First-principles data

PBE run on Sr2AlNbO6 [P4/mmm] finished: formation energy from the elements = -2.97 eV/atom
rigid-ion Morse (force field) run on α-quartz GeO2 [P3221] finished: volume per atom = 16.6 Å^3/atom [observed: volume 13.53 Å³/atom (diffraction)]
PBE run on gamma-TeO₂ [P2₁2₁2₁] finished: hole conductivity effective mass (directional harmonic mean) = 3.506 m0
r2SCAN run on Pb3Hf2S7 [I4/mmm] finished: hole conductivity effective mass (directional harmonic mean) = 0.872 m0